DFT results

* AgCuCdSiSe4 (space group I-4): M11 computed widest gap near the Fermi level 5.887 eV, computed gap between filled and empty levels 5.887 eV
* Ba2BiTaO6 (space group R-3), Te substituting for Bi, 1 in 4: PBEsol computed widest gap near the Fermi level 1.178 eV, computed gap between filled and empty levels 0.289 eV; vs observed: Ba2BiTaO6 (R-3): band gap = 3.2 eV (film, 40 nm, optical absorption)
* polar orthorhombic zirconium dioxide: DD-r2SCANH computed widest gap near the Fermi level 6.215 eV, computed gap between filled and empty levels 6.215 eV; vs observed: ZrO2 (phase not stated): band gap = 5.6 eV (nominal reported gap)
* zinc selenide (ZnSe), nickel at the zinc position (NiZn), 25% Ni doping: r2SCANh (remark: doubtful: the run may have ended in a false, metastable or unconverged electronic or spin state) computed widest gap near the Fermi level 0.772 eV, computed gap between filled and empty levels 0.772 eV, largest spin moment on one atom 1.571 μB; vs observed: undoped ZnSe (F-43m): band gap = 2.8 eV (bulk)
* akimotoite (MgSiO3) (space group R-3): LMBJ computed widest gap near the Fermi level 8.409 eV, computed gap between filled and empty levels 8.409 eV; vs observed: MgSiO3 (enstatite, Pbca): band gap = 8.8 eV (300 K, normal-incidence specular reflectance)
* α-Si3N4 (space group P31c), Li substituting for Si (site 1 of 2), 1 in 24: HISS computed widest gap near the Fermi level 3.892 eV, computed gap between filled and empty levels 2.111 eV, net spin moment of the cell 3 μB, largest spin moment on one atom 0.617 μB; vs observed: undoped Si3N4 (P31c): optical gap = 5.6 eV (powder, diffuse reflectance edge)
* LiLa2FeO6 (space group R-3), Pt substituting for Li, 1 in 4: r2SCAN+rVV10 (remark: not the ground state) computed widest gap near the Fermi level 0.583 eV, computed gap between filled and empty levels 0.583 eV
* scandium aluminate perovskite (space group Pnma), cobalt at the scandium position (CoSc), on 1 of 8 sublattice sites: PBEsol computed widest gap near the Fermi level 2.554 eV, computed gap between filled and empty levels 0.254 eV
* Cd5Zn5S8Se2 (space group Cm), neutral Zn vacancy (site 4 of 5), 40-atom cell: HSE06 (remark: doubtful: the moment doesn't fit the electron count, so bands are partly filled on this k-mesh) computed widest gap near the Fermi level 1.873 eV, computed gap between filled and empty levels 0.000 eV, net spin moment of the cell 1 μB, largest spin moment on one atom 0.307 μB
* Na2PbI4 (space group Cmmm), Ag substituting for Pb, 1 in 4: r2SCAN+rVV10 computed widest gap near the Fermi level 2.899 eV, computed gap between filled and empty levels 0.000 eV
* ordered In0.25Ga0.75N (space group Pmm2), phosphorus at the nitrogen position (PN) (next to 2 Ga and 2 In), on 1 of 16 sublattice sites: r2SCAN computed widest gap near the Fermi level 0.785 eV, computed gap between filled and empty levels 0.785 eV; vs observed: In0.25Ga0.75N (alloy, wurtzite, P63mc): band gap = 2.71 eV (film, spectroscopic ellipsometry)
* ordered AlSb0.75P0.25 (space group P-43m), tellurium at the antimony position (TeSb), on 1 of 24 sublattice sites: PBEsol computed widest gap near the Fermi level 0.829 eV, computed gap between filled and empty levels 0.000 eV